Formula, Symmetry, System, lab value, Method, Remark, Average electron effective mass [mₑ]
Na2YTe2F, Cmmm, -, -, PBE, -, 0.36
KInTe2, I4/mcm, "under biaxial strain of +4.5% in the (110) plane, other dimensions fixed", -, GLLB-SC, -, 0.40
Zn3InGaO6, R3m, "+3% uniaxial strain along [0001], other dimensions held", unstrained Zn3InGaO6 (R-3m): electron mass = 0.2 m_e (Seebeck coefficient against carrier density), PBE+D3(BJ), -, 0.15
Mg3Zn2S3Se2, Cm, -, -, r2SCAN, -, 0.22
As2FeAlO6, R3m, -, -, PBEsol, -, 2.95
trirutile-type magnesium ditantalate, -, +2.4% strain applied along the [001] axis, -, PBEsol, "doubtful: the k-points may have missed a band edge, or a crossing of bands", 1.25
NaOH, Pbcm, -, -, PBEsol, -, 0.43
PbHfO3 (lead hafnium oxide), I4/m, -, -, r2SCAN, -, 0.41
ordered In0.5Ga0.5P0.5As0.5, I212121, -1.5% strain applied along the [010] axis, -, PBEsol, -, 0.03
Mg6S4TeSe, P3, -, -, PBE, -, 0.24
Ce2HfO6, P-3m1, -, -, BLYP+U, doubtful, 4.55
ordered Hg0.125Cd0.875S0.75Se0.25, Cm, -, -, LDA, -, 0.06